First-principles data

HSE06+D3(BJ) run on C24H16 in P2_1, at 2 GPa finished: calculated Eg = 1.3 eV [measured: C24H16 (P21): optical gap = 2.21 eV (film, UV-vis absorption onset)]
SevenNet-l3i5 (machine-learned potential) run on TaW3S5Te3 in P3m1 (remark: doubtful: it includes the strain energy of another functional's geometry) finished: formation energy = -0.5 eV/atom
DFT-r2SCAN run on Ni4Pt4Cu in I4/mmm finished: net spin moment = 0.5 μB per atom
r²SCANh run on MgCdSe2 in I-42d finished: volume = 27 Å³ per atom
DFT-PBEsol run on BaTiP2 in R-3m, on the lattice of BaHfP2 finished: N(E) within ~0.2 eV of EF = 0.291 states/eV per atom, average vF = 4.665 10⁵ m/s, modulus of rigidity (Hill average) = 34.81 GPa, Hill Young's modulus EH = 86.27 GPa, single-crystal elastic constant C11 = 93.13 GPa, single-crystal elastic constant C12 = 25.47 GPa
rSCAN run on FeTi2Ga2 in P4/mbm finished: N(E) within ~0.2 eV of EF = 0.591 states/eV per atom, spin polarization P close to the Fermi level = 8.12 %, maximum spin magnetic moment on a single atom = 2.654 μB
DFT-PBEsol run on MnFe2B4 in Immm finished: net spin moment = 0.5 μB per atom
HISS run on UPt2P2 in P4/nmm finished: net spin moment = 0.4 μB per atom
SevenNet-0 (machine-learned potential) run on Cd2Hg2STe3 in P3m1, +1% biaxial (0001) strain at constant perpendicular cell length finished: E(ε) − E(0) = 1.571 meV/atom, average in-plane stress (tensile positive) = 0.721 GPa
DFT-r2SCAN run on CsRbOsO4 in I-4, I-4 order with 78% unlike pairs finished: average electron effective mass = 3.38 mₑ
mBEEF run on LiHg2InSe2S2 in P-4, -1% isotropic strain within the (001) plane finished: harmonic mean of the directional hole effective masses = 0.377 mₑ
HSE03 run on ScTiFe2C in P4/mmm finished: calculated Eg = 0.0 eV
DFT-HSE06 run on Zr2VAl3 in R-3m, ferromagnetic finished: calculated Eg = 0.0 eV
DFT-r2SCAN run on FeCoZn in P63/mmc finished: N(E) within ~0.2 eV of EF = 0.852 states/eV per atom, spin polarization P close to the Fermi level = -59.46 %, maximum spin magnetic moment on a single atom = 2.829 μB
DFT-PBEsol run on AgLi2PSe4 in I-42m finished: calculated Eg = 1.2 eV
DFT-r2SCAN run on Sr2Y4Au4ZnAgIn6 in Imm2 finished: ρ = 8.492 g/cm3, average nearest-neighbor distance = 2.941 angstrom, length of lattice vector a = 7.841 angstrom, b-axis lattice constant = 13.73 angstrom, unit-cell edge length c = 7.921 angstrom, mean distance between the strontium site and the 11 closest atoms = 3.288 angstrom
PET-MAD-S 1.6 (machine-learned potential) run on AgSnBi2Te4 in P2/m, at 2 GPa finished: volume = 30 Å³ per atom
DFT-PBEsol run on Sc2CrNi9 in P4/mmm, [001] axis strained uniaxially by +0.5% finished: N(E) within ~0.4 eV of EF = 0.859 states/eV per atom, spin polarization P close to the Fermi level = 30.15 %, maximum spin magnetic moment on a single atom = 1.158 μB, E(ε) − E(0) = 0.117 meV/atom, axial stress under uniaxial loading (tensile positive) = 0.852 GPa
MACE-MPA-0 (machine-learned potential) run on TiSn2S6 in R-3 (remark: doubtful: it includes the strain energy of another functional's geometry) finished: formation energy = -0.6 eV/atom
PET-MAD-S 1.6 (machine-learned potential) run on TaV6 in I4/mmm finished: volume = 14 Å³ per atom
DFT-PBEsol run on ZrRh4Ga3 in R-3m, +1% isotropic strain within the (0001) plane finished: volume = 15 Å³ per atom
DFT-r2SCAN run on MgNi2Ga in P42/mmc finished: N(E) within ~0.4 eV of EF = 0.519 states/eV per atom
DFT-r2SCAN run on Cr3Ru7 in C2/m finished: mean distance between the ruthenium site and the 12 closest atoms = 2.642 angstrom
r²SCAN+rVV10 run on CrPt12Zn3 in P4/mmm, -1.5% isotropic strain within the (001) plane finished: N(E) within ~0.4 eV of EF = 0.769 states/eV per atom, spin polarization P close to the Fermi level = 13.55 %, maximum spin magnetic moment on a single atom = 2.926 μB, E(ε) − E(0) = 6.486 meV/atom, average in-plane stress (tensile positive) = -4.910 GPa
r²SCAN+D3(BJ) run on GaAlNSb in P3m1 (remark: doubtful) finished: average vF = 5.363 10⁵ m/s
DFT-r2SCAN run on SrLa3Mg4 in I4_1/amd finished: ρ = 3.816 g/cm3, average nearest-neighbor distance = 3.453 angstrom, length of lattice vector a = 8.014 angstrom, unit-cell edge length c = 16.30 angstrom
DFT-r2SCAN run on Ni2CuSn4 in R-3m finished: length of lattice vector a = 4.179 angstrom, unit-cell edge length c = 25.92 angstrom, ρ = 8.334 g/cm3, average nearest-neighbor distance = 2.577 angstrom, shortest Cu–neighbor distance in the first coordination shell = 2.498 angstrom, maximum first-shell Cu–neighbour separation r_max = 2.744 angstrom
DFT-r2SCAN run on Ba2SrY3Ag3In3 in Imm2 finished: length of lattice vector a = 5.545 angstrom, b-axis lattice constant = 16.63 angstrom, unit-cell edge length c = 7.721 angstrom, ρ = 6.049 g/cm3, average nearest-neighbor distance = 3.291 angstrom
DFT-r2SCAN run on V2Pt3 in Immm, +3% biaxial strain in the (100) plane, other dimensions held finished: N(E) within ~0.2 eV of EF = 0.821 states/eV per atom, E(ε) − E(0) = 45.86 meV/atom, average in-plane stress (tensile positive) = 15.85 GPa
DFT-r2SCAN run on Mg4Ge3Se5Te2 in R3m, -1% biaxial strain in the (0001) plane finished: average electron effective mass = 0.26 mₑ
PET-MAD-S 1.6 (machine-learned potential) run on La2GaAl2Pb in P-6m2 finished: formation energy = -0.6 eV/atom
SevenNet-l3i5 (machine-learned potential) run on BiNbO4 in C2/c, +1.5% isotropic strain within the (010) plane finished: E(ε) − E(0) = 4.171 meV/atom, average in-plane stress (tensile positive) = 3.159 GPa